vdW-DF-cx gives the (010) surface plane of ordered Ge₀.₅Si₀.₅O₂ in #65 (film 6.2 angstroms in thickness) a valence band maximum below the vacuum level of 8.00 eV.

DFT (PBEsol) gives the (11-20) surface of Ga3Al2As5 in R3m (4.0 Å film) a valence band maximum below the vacuum level of 5.39 eV.

DFT-LDA predicts that a freestanding sheet of BiSbTe₃ in #160 (3-layer-thick film) (remark: doubtful) has a valence band maximum below the vacuum level of 5.03 eV.

DFT (PBEsol) predicts that the (11-20) surface plane of PbSnSSe in #160 (film 8.5 angstroms in thickness) has a valence band maximum below the vacuum level of 4.44 eV.

DFT (PBE) gives the (11-20) surface plane of Al₂O₃ (alumina) in #148 (film 7.2 angstroms in thickness) a valence band maximum below the vacuum level of 7.34 eV.

TPSS gives the (0001) surface plane of akimotoite (magnesium metasilicate) (film 4.6 angstroms in thickness) a valence band maximum below the vacuum level of 4.46 eV.

r²SCAN+D3(BJ) gives a freestanding sheet of SrBiS₂F in #129 (1 monolayer) a valence band maximum below the vacuum level of 5.28 eV.

r²SCAN+D4 gives the (010) surface plane of In₂GaSb₂As in #8 (film 6.7 angstroms in thickness) a valence band maximum below the vacuum level of 4.95 eV.

HSE06 hybrid DFT predicts that the (010) surface plane of LaYSc₂O₆ in #8 (film 5.2 angstroms in thickness) has a valence band maximum below the vacuum level of 5.19 eV.

rev-vdW-DF2 predicts that a sheet of Na2ReI6 in R-3 (2 layers) has a valence band maximum below the vacuum level of 6.02 eV.

As measured, Sb2Se3 (orthorhombic, Pbnm setting, Pnma) has an ionisation energy of 5.13 eV ((100) face, XPS valence band edge and secondary electron cut-off). PBE+D4 predicts that a freestanding sheet of rhombohedral antimony selenide in #166 (3-layer-thick film) has a valence band maximum below the vacuum level of 5.11 eV.

r2SCAN meta-GGA gives the (010) surface plane of ordered Hf₀.₅Ti₀.₅O₂ in #11 (film 3.8 angstroms in thickness) a valence band maximum below the vacuum level of 7.94 eV.

Experiment gives SiO2 (amorphous) an ionisation energy of 9.4 eV. r²SCAN+D4 gives the (0001) surface plane of alpha-quartz silica in #154 (film 7.3 angstroms in thickness) a valence band maximum below the vacuum level of 8.77 eV.

HSE06@PBE gives the (010) surface of NaBiS2 in Fdd2 (5.8 Å film) a valence band maximum below the vacuum level of 5.25 eV.

HSE06@PBE predicts that a freestanding sheet of HfSSe in #156 (1 monolayer) has a valence band maximum below the vacuum level of 6.17 eV.

PBE0@PBE predicts that a freestanding sheet of Bi₅SbTe₉ in #8 (1 monolayer) has a valence band maximum below the vacuum level of 5.77 eV.